DFT results

When Nb2Mg [I4/mmm] is calculated with HISS (remark: without LO-TO splitting), the ω_max(Γ) is 292 1/cm.
When ordered PbGe0.4Sn0.6 [#44] is calculated with HSE06, the calculated band gap is 0.00 eV.
We ran r2SCAN on ordered Sr0.5Ca0.5Mg2O3 [#12] (+1.5% biaxial strain in the (001) plane, other dimensions held) and found that its ΔE vs. the undeformed cell is 4.923 meV atom⁻¹ and its mean in-plane stress σ∥ (positive = tensile) is 4.657 GPa.
In the lab, unstrained InSb (ZnS type, F-43m) shows a band gap of 0.17 eV (298 K). We ran HSE12s on wurtzite InSb [P63mc] (+2.4% uniaxial strain along [0001]) and found that its calculated band gap is 0.24 eV.
When Ga4AlSb5 [Cm] (+1.5% uniaxial strain along [0001], other dimensions held) is calculated with r2SCAN, the ΔE vs. the undeformed cell is 2.095 meV atom⁻¹ and the σ (uniaxial, tension positive) is 1.592 GPa.
We ran PBEsol on Ba3CaHf2O8 [P-3m1] and found that its E_form is -3.02 eV atom⁻¹.
We ran HSE06 on AlO6Pb2Ta [#87] (on the lattice of ScPb2TaO6) and found that its calculated direct band gap is 3.746 eV.
In the lab, HfS0.5Se1.5 (alloy, P-3m1) shows a band gap of 1.35 eV (300 K, optical absorption edge). We ran HSE06 on ordered HfS0.5Se1.5 [#6] and found that its calculated band gap is 1.21 eV.
In the lab, MnO2 (I4/m) shows a volume of 11.43 Å³/atom (diffraction). We ran PBEsol on alpha-manganese dioxide (remark: not the ground state) and found that its average volume per atom is 11.2 A^3/atom.
When hcp zinc is calculated with LDA, the DOS within ~0.2 eV of EF is 0.183 states/eV per atom and the average electron speed at the Fermi level is 14.50 10⁵ m/s.
We ran HSE06 on CaGaSn [#194] (at 3 GPa) and found that its DOS within ~0.4 eV of EF is 0.111 states/eV per atom.
When F3Ga4P3 [#8] is calculated with PBEsol, the E_form is -1.20 eV atom⁻¹.
When Al5Mn4Ni [#123] (-1% biaxial strain in the (100) plane) is calculated with PET-OMat-S (machine-learned potential), the ΔE vs. the undeformed cell is 2.378 meV atom⁻¹ and the mean in-plane stress σ∥ (positive = tensile) is -2.960 GPa.
When MoMnAs [P4/nmm] (+1.5% uniaxial strain along [100]) is calculated with EV93, the DOS within ~0.4 eV of EF is 0.655 states/eV per atom and the largest local spin magnetic moment μ_spin is 3.220 μB.
We ran MGGAC on Ca2O6RuSc [#12] and found that its magnetic moment per atom is 0.30 Bohr magnetons per atom.
When SnMg7S6Se2 [P3m1] is calculated with HSE06, the density is 2.688 g cm⁻³, the average nearest-neighbor distance is 2.490 angstrom, the cell length a is 4.079 angstrom, the lattice constant c is 27.41 angstrom and the avg. NN distance at the Sn site (4 neighbors) is 2.798 angstrom.